DFT results

CrPtTe₄ [P2/m, no. 10] was studied in rev-vdW-DF2, where its lattice constant a equals 5.595 Å, its lattice constant b equals 3.989 Å, its lattice constant c equals 6.854 Å, its density equals 8.222 g/cm³, its mean distance to the nearest neighbour equals 2.700 Å and its β of the conventional cell equals 90.33 °.
Within r2SCAN, Cd₃ZnSe₂Te₂ [Cm, no. 8] ([001] axis strained uniaxially by -2%) is found to have a lattice constant a of 14.68 Å, a lattice constant b of 4.437 Å, a lattice constant c of 7.498 Å, a density of 5.648 g/cm³, a mean distance to the nearest neighbour of 2.609 Å and a shortest distance from Cd to its first shell of neighbours of 2.659 Å.
Within r2SCAN, IrCu3Al8 [C222] (+3% biaxial strain in the (010) plane) is found to have a lattice constant a of 5.006 Å, a lattice constant b of 8.235 Å, a lattice constant c of 8.865 Å, a density of 5.440 g/cm³, a mean distance to the nearest neighbour of 2.554 Å and a shortest distance from Ir to its first shell of neighbours of 2.503 Å.
Within r2SCAN, MgSc2GeO6 [P21/c] is found to have a lattice constant a of 5.011 Å, a lattice constant b of 5.329 Å, a lattice constant c of 8.967 Å, a density of 4.711 g/cm³, a mean distance to the nearest neighbour of 1.937 Å and a β of the conventional cell of 123.6 °.
Within PBE, Mo₃Fe₃B [Fd3̄m, no. 227] is found to have a lattice constant a of 11.12 Å.
CdI2-type MgI₂ (biaxially strained by -1.2% in the (0001) plane) was studied in PBE+D3(BJ), where its lattice constant a equals 4.071 Å, its lattice constant c equals 6.871 Å, its density equals 4.682 g/cm³, its mean distance to the nearest neighbour equals 2.897 Å, its shortest distance from I to its first shell of neighbours equals 2.897 Å and its longest distance from I to its first shell of neighbours equals 2.897 Å. When unstrained MgI2 (CdI2 type, P-3m1) is measured, a = 4.14 Å. When unstrained MgI2 (P-3m1) is measured, the density is 4.43 g/cm³ (observed density).
BiP3Se2Te4 [Imm2] (at 4 GPa) was studied in r2SCAN, where its lattice constant a equals 3.954 Å, its lattice constant b equals 5.779 Å, its lattice constant c equals 20.94 Å, its density equals 6.734 g/cm³, its mean distance to the nearest neighbour equals 2.768 Å and its shortest distance from Se to its first shell of neighbours equals 2.761 Å.
Within PBE, AlSbO₄ [P3₁21, no. 152] (under 3 GPa pressure) is found to have a lattice constant a of 5.073 Å, a lattice constant c of 11.76 Å, a density of 4.042 g/cm³, a mean distance to the nearest neighbour of 1.784 Å, a shortest distance from Sb to its first shell of neighbours of 1.885 Å and a longest distance from Sb to its first shell of neighbours of 1.895 Å.
Within PBEsol, spinel CuCr₂Se₄ is found to have a lattice constant a of 10.22 Å, a density of 6.010 g/cm³, a mean distance to the nearest neighbour of 2.383 Å, a shortest distance from Cu to its first shell of neighbours of 2.343 Å and a longest distance from Cu to its first shell of neighbours of 2.343 Å. Measurements on CuCr2Se4 (Fd-3m) find a = 10.365 Å (spinel) and a density of 5.818 g/cm³ (spinel, ceramic, X-ray density).
Within PBEsol, AgCuS [Cmcm] (+1.5% biaxial strain in the (100) plane) is found to have a lattice constant a of 3.845 Å, a lattice constant b of 6.815 Å, a lattice constant c of 8.168 Å, a density of 6.315 g/cm³, a mean distance to the nearest neighbour of 2.301 Å and a shortest distance from Ag to its first shell of neighbours of 2.416 Å. As measured, AgCuS (Cmcm) has a = 4.06, b = 6.66, c = 7.99 Å (diffraction, on the paper's own axes). As measured, unstrained AgCuS (stromeyerite, Cmcm) has a density of 6.26 g/cm³ (calculated from X-ray cell).
SnSi2CGe2 [P3m1] was studied in PBEsol, where its lattice constant a equals 3.679 Å, its lattice constant c equals 19.57 Å, its density equals 4.807 g/cm³ and its mean distance to the nearest neighbour equals 2.258 Å.
WMoP₂I₂ [P6̄m2, no. 187] (under 6 GPa pressure) was studied in PBE+D3(BJ), where its lattice constant a equals 3.253 Å, its lattice constant c equals 11.96 Å, its density equals 9.020 g/cm³, its mean distance to the nearest neighbour equals 2.588 Å, its shortest distance from Mo to its first shell of neighbours equals 2.410 Å and its longest distance from Mo to its first shell of neighbours equals 2.410 Å.
Within PBE, ordered Sn₀.₅Si₀.₅O₂ [Cmmm, no. 65] is found to have a lattice constant a of 6.328 Å, a lattice constant b of 6.506 Å, a lattice constant c of 2.979 Å, a density of 5.708 g/cm³ and a mean distance to the nearest neighbour of 1.854 Å.
vaterite CaCO₃ (Ama2 model) (biaxially strained by +2% in the (001) plane) was studied in PBE, where its lattice constant a equals 8.697 Å, its lattice constant b equals 6.678 Å, its lattice constant c equals 4.496 Å, its density equals 2.546 g/cm³, its mean distance to the nearest neighbour equals 1.513 Å and its shortest distance from Ca to its first shell of neighbours equals 2.367 Å. Experiment gives CaCO3 (Ama2) a = 8.472, b = 7.157, c = 4.127 Å (293 K, diffraction, on the paper's own axes). Experiment gives unstrained CaCO3 (trigonal (marble), R-3c) a density of 2.71 g/cm³.
Within PBE, Pd is found to have a lattice constant a of 3.941 Å, a density of 11.55 g/cm³, a mean distance to the nearest neighbour of 2.786 Å, a shortest distance from Pd to its first shell of neighbours of 2.786 Å and a longest distance from Pd to its first shell of neighbours of 2.786 Å. Measurements on Pd (Fm-3m) find a = 3.89 Å (cubic) and a density of 12.02 g/cm³ (cubic, 293 K).
Within PBE, La₄FeSb₉ [C2/m, no. 12] is found to have a lattice constant a of 24.55 Å, a lattice constant b of 4.258 Å, a lattice constant c of 15.78 Å and a β of the conventional cell of 97.70 °.
Within r2SCAN, ordered Hf₀.₂₅Zr₀.₇₅O₂ [P4̄m2, no. 115] is found to have a lattice constant a of 3.592 Å, a lattice constant c of 10.43 Å, a density of 7.160 g/cm³ and a mean distance to the nearest neighbour of 2.070 Å.
In₃PAsBi [Pm, no. 6] (biaxially strained by -1.6% in the (001) plane) was studied in PBE, where its lattice constant a equals 7.652 Å, its lattice constant b equals 4.383 Å, its lattice constant c equals 11.11 Å, its density equals 5.879 g/cm³, its mean distance to the nearest neighbour equals 2.664 Å and its shortest distance from Bi to its first shell of neighbours equals 2.844 Å.
Within r2SCAN+D3(BJ), In₃GaTeSe₃ [Pm, no. 6] is found to have a lattice constant a of 6.968 Å, a lattice constant b of 4.031 Å, a lattice constant c of 8.802 Å, a density of 5.433 g/cm³, a mean distance to the nearest neighbour of 2.600 Å and a β of the conventional cell of 105.7 °.
Within PBE, Ta₂Mo₃Co₃ [Amm2, no. 38] (under 2.5 GPa pressure) is found to have a lattice constant a of 4.369 Å, a lattice constant b of 5.201 Å, a lattice constant c of 10.13 Å, a density of 11.92 g/cm³, a mean distance to the nearest neighbour of 2.575 Å and a shortest distance from Co to its first shell of neighbours of 2.569 Å.
Within r2SCAN, NiCO₃ [R3̄c, no. 167] (biaxially strained by -0.5% in the (0001) plane) is found to have a lattice constant a of 4.574 Å, a lattice constant c of 14.69 Å, a density of 4.443 g/cm³, a mean distance to the nearest neighbour of 1.443 Å, a shortest distance from C to its first shell of neighbours of 1.289 Å and a longest distance from C to its first shell of neighbours of 1.289 Å. Experiment gives unstrained NiCO3 (calcite type, R-3c) a = 4.598, c = 14.723 Å (299 K, X-ray diffraction). Experiment gives unstrained NiCO3 (rhombohedral, R-3c) a density of 4.389 g/cm³.
CoNiGe2 [Pmc21] (+1% biaxial strain in the (100) plane) was studied in PBE, where its lattice constant a equals 3.373 Å, its lattice constant b equals 6.003 Å, its lattice constant c equals 5.352 Å, its density equals 8.056 g/cm³, its mean distance to the nearest neighbour equals 2.347 Å and its shortest distance from Ni to its first shell of neighbours equals 2.354 Å.
Within r2SCAN, Ge₇C [P3m1, no. 156] (biaxially strained by -1.6% in the (0001) plane) is found to have a lattice constant a of 3.765 Å, a lattice constant c of 12.75 Å, a density of 5.524 g/cm³, a mean distance to the nearest neighbour of 2.264 Å, a shortest distance from C to its first shell of neighbours of 2.012 Å and a longest distance from C to its first shell of neighbours of 2.248 Å.
Ti₃PtSi₄ [P2₁/m, no. 11] ([100] axis strained uniaxially by -1.2%) was studied in PBE, where its lattice constant a equals 6.633 Å, its lattice constant b equals 3.734 Å, its lattice constant c equals 9.665 Å, its density equals 6.262 g/cm³, its mean distance to the nearest neighbour equals 2.491 Å and its shortest distance from Ti to its first shell of neighbours equals 2.504 Å.